crystal & symmetry & case & lab value & theory & remark & result \\
\hline
Hf₃VN₄ & Imm2 & - & - & DFT (r2SCAN) & - & formation energy per atom -1.71 eV/atom \\
NiCo2Si6 & P-3m1 & - & - & LAK & - & calculated band gap Eg 0.00 eV \\
buetschliite (K₂CaC₂O₆) & - & - & - & DFT (LDA) & - & calculated band gap Eg 4.37 eV \\
SrPbHf₂O₆ & Pmm2 & - & - & GW (G0W0 from PBEsol) & - & calculated lowest direct bandgap 4.248 eV \\
ordered Ga₀.₈Al₀.₂N & Cm & - & - & PET-OMat-S+D3(BJ) (machine-learned potential) & - & compression modulus 180 GPa \\
Dy₆Fe₁₆In₆Al & Fm3̄m & - & - & DFT (PBE) & - & unit-cell parameter a 12.64 Å \\
ordered WSe₀.₂₅S₁.₇₅ & Cm & -2% biaxial strain in the (100) plane & - & GFN1-xTB (tight binding) & doubtful: it relaxed to a cell whose proportions differ from the given one's by over 8% & volume per atom 16.7 Å^3/atom \\
silver gallium sulfide (AgGaS₂) & Pmn2₁ & - & AgGaS2 (I-42d): volume 21.30 Å³/atom (diffraction) & DFT (PBEsol) & - & volume per atom 21.2 Å^3/atom \\
ordered W₀.₅Mo₀.₅Se₀.₇₅S₀.₂₅Te & - & 2D sheet, +1% biaxial strain in its plane & - & DFT (PBE) & - & calculated band gap Eg 1.17 eV \\
ordered HfSe₁.₇₅Te₀.₂₅ & Cm & - & - & LAK & doubtful & electron band mass 0.41 m0 \\
ordered SrZr₀.₅Ti₀.₅O₃ & Fm3̄m & - & - & r2SCAN0 & - & calculated band gap Eg 5.12 eV \\
LaLuSc₂O₆ & P3̄m1 & -0.5% biaxial strain in the (0001) plane & - & DFT (PBE) & - & mh* (harmonic average over directions) 1.852 m0; strain energy 0.624 meV per atom; mean biaxial stress (tension positive) -1.206 GPa \\